crystal, space group, case, experiment, functional, remark, result
BN, F-43m, -, "Poisson's ratio 0.15 (cubic), Vickers hardness 49 GPa (high load), longitudinal speed of sound 16420 m/s (zinc blende, average calculated from measured elastic moduli), transverse speed of sound 10780 m/s (zincblende, orientational average, from measured elastic moduli), Debye temperature 1700 K (zincblende)", PBEsol, -, Poisson's ratio (Hill average) 0.123; Vickers hardness (empirical estimate) 58.62 GPa; longitudinal speed of sound in a polycrystal 16.04 km/s; transverse speed of sound in a polycrystal 10.51 km/s; elastic Debye temperature 1901 K
O3-NaCoO2, R-3m, "+1% biaxial strain in the (0001) plane, other dimensions held", -, r2SCAN, doubtful, hole mass (harmonic mean over directions) 4.188 m_e
Si₂N₂O, "Cmc2₁, orthorhombic", pressure: 1.5 GPa, -, PBEsol, -, longest distance from O to its first shell of neighbours 1.631 Å; change in volume -1.211 %
AlB2-type TiB₂, "P6/mmm, hexagonal", -, resistivity 9 μΩ cm (C32 hexagonal), PBEsol, doubtful, resistivity at 300 K 6.4 μΩ cm